At the HSE06 level, Mg3Hf3Ir3InGa2 (space group Imm2) shows a ρ of 11.95 g cm⁻³, an average nearest-neighbor distance ⟨d$_{NN}$⟩ of 2.744 Å, a length of lattice vector a of 4.549 Å, a lattice parameter b of 13.64 Å, a c of 6.445 Å and an average distance from In to its 8 nearest neighbors of 2.847 Å. At the HISS level, ZnAl2Se4 (space group P-42m) (+0.75% uniaxial strain along [110]) shows a theoretical E$_{g}$ (direct) of 3.558 eV, an energy difference ΔE with respect to the unstrained lattice of 0.397 meV/atom and an applied uniaxial stress (σ > 0 for tension) of 0.712 GPa. In experiments on ZnAl2Se4 (I-4), the band gap is 3.52 eV (at 13 K, by optical spectroscopy, on a single crystal). According to PBEsol, TiRhAl2 (space group I4/mmm) (at 4.5 GPa) has a minimum optical phonon frequency ω$_{min}$ at the Γ point (imaginary modes negative) of 146.4 1/cm. According to r2SCANh, LaAgO$_{2}$ (space group P6$_{3}$/mmc) has a theoretical E$_{g}$ (direct) of 3.065 eV.